We ran HSE06 hybrid DFT on SrCaIr2Si2 (P4mm) (remark: without LO-TO splitting) and found that its highest optical phonon frequency at Γ is 387 1/cm.
We ran SevenNet-l3i5 (machine-learned potential) on hexagonal Cu₃CaB₂ (P6/mmm, hexagonal) and found that its lowest Γ-point phonon frequency excluding acoustic modes (imaginary reported as negative) is 139.9 1/cm.
When tetragonal ordered Sr₁.₅Ca₀.₅Li (P4/mmm, tetragonal) is calculated with DFT (PBEsol), the incompressibility is 14 GPa.
We ran PET-OMat-S (machine-learned potential) on rhombohedral Zn₃Cd₄Te₇ (R3m, rhombohedral) and found that its C44 is 13.83 GPa, its Hill-averaged Poisson ratio is 0.314, its polycrystalline longitudinal sound velocity is 3.251 km s⁻¹, its S-wave velocity of the polycrystalline material is 1.693 km s⁻¹ and its Debye characteristic temperature from elastic data is 175.1 K.
We ran DFT (PBEsol) on tetragonal Zn₃PdRh₂ (P4/mmm, tetragonal) (+1% biaxial strain in the (100) plane, other dimensions held) and found that its calculated bandgap is 0.00 eV.
When Cu2O (Pn-3m) is measured, the volume is 12.97 Å³/atom (diffraction). We ran N12 on Cu2O (Pn-3m) and found that its mean atomic volume is 12.8 Å^3/atom.
We ran r2SCAN meta-GGA on SrAl2S4 (I422) and found that its calculated bandgap is 4.34 eV.
When rhombohedral Al₆GaAs₅Sb₂ (R3m, rhombohedral) is calculated with AM05 (remark: doubtful: it includes the strain energy of another functional's geometry), the formation energy per atom is -0.27 eV atom⁻¹.
When Co2LiSn (Fm-3m) is calculated with WC, the electronic DOS in a window of about ±0.2 eV centered on the Fermi energy is 0.776 states/eV per atom and the ⟨vF⟩ is 3.105 10⁵ m/s.
When BaAuNiGa (R3m) is calculated with r2SCAN meta-GGA, the crystal density is 8.088 g/cc, the nearest-neighbor distance averaged over all atoms is 2.709 Å, the length of lattice vector a is 4.411 Å, the c lattice constant is 16.91 Å and the mean distance d_avg of the 6 nearest atoms from the Au site is 2.594 Å.
Experimentally, ZnMn3C (Pm-3m) has an ordered moment of 1.3 μB (powder, for Mn, 295 K, neutron diffraction). We ran r2SCAN meta-GGA on cubic ZnMn₃C (Pm3̄m, cubic) and found that its electronic DOS in a window of about ±0.2 eV centered on the Fermi energy is 0.380 states/eV per atom, its spin polarisation in the vicinity of the Fermi level is -13.70 % and its largest atomic spin magnetic moment is 3.188 μB.
When orthorhombic ordered Bi₂Te₁.₅S₁.₅ (Pmn2₁, orthorhombic) (+1.5% shear strain between [010] and [100]) is calculated with PET-OMAD-S+D3(BJ) (machine-learned potential) (remark: doubtful: it relaxed to a cell whose proportions differ from the given one's by over 8%), the E_strain is 0.266 meV/atom and the σ_shear is 0.208 GPa.
We ran PET-MAD-S 1.6 (machine-learned potential) on trigonal MgRaAsH (P3m1, trigonal) and found that its formation energy per atom is -0.88 eV atom⁻¹.
When cubic In₂Ag (Fm3̄m, cubic) (on the lattice of CuIn2) is calculated with HSE12s, the electronic DOS in a window of about ±0.2 eV centered on the Fermi energy is 0.272 states/eV per atom and the ⟨vF⟩ is 15.34 10⁵ m/s.
We ran r2SCAN meta-GGA on tetragonal NiLaGe₃ (I4mm, tetragonal) (remark: doubtful) and found that its electronic DOS in a window of about ±0.4 eV centered on the Fermi energy is 0.254 states/eV per atom.
We ran optB88-vdW on In2C3N6 (C2/m) (-1.5% uniaxial strain along [100]) and found that its calculated minimum direct energy gap is 1.630 eV.
When tetragonal Pb₂GeTe₂F₂ (P4̄m2, tetragonal) is calculated with SCAN+rVV10, the formation energy per atom is -1.07 eV atom⁻¹.
We ran HSE12s on monoclinic Ti₄Ta₂CN₂ (C2, monoclinic) and found that its calculated bandgap is 0.00 eV.
We ran r²SCAN+rVV10 on orthorhombic HfSi₂GeO₈ (Cmmm, orthorhombic) and found that its calculated minimum direct energy gap is 3.928 eV.
As measured, CaSnN2 (R-3m) has a band gap of 2.3 eV (UV-vis diffuse reflectance). When CaSnN2 (I-42d) is calculated with DD-RSH-CAM, the calculated bandgap is 2.66 eV.
When CsTl2InCl6 (R3) (on the lattice of CsK2InCl6) is calculated with r²SCAN+rVV10+SOC, the calculated bandgap is 3.56 eV.
We ran DFT (PBEsol) on M'-yttrium tantalate (+1% biaxial strain in the (100) plane) and found that its lowest Γ-point phonon frequency excluding acoustic modes (imaginary reported as negative) is 115.2 1/cm, its average high-frequency dielectric constant is 4.671 and its static refractive index n(0) averaged over directions is 2.161.
We ran DFT (PBEsol) on tetragonal Al₂CuSe₄ (I4̄2m, tetragonal) and found that its incompressibility is 42 GPa.
We ran r2SCAN meta-GGA on Nb5Pb (Cmmm) and found that its Debye characteristic temperature from elastic data is 298.0 K.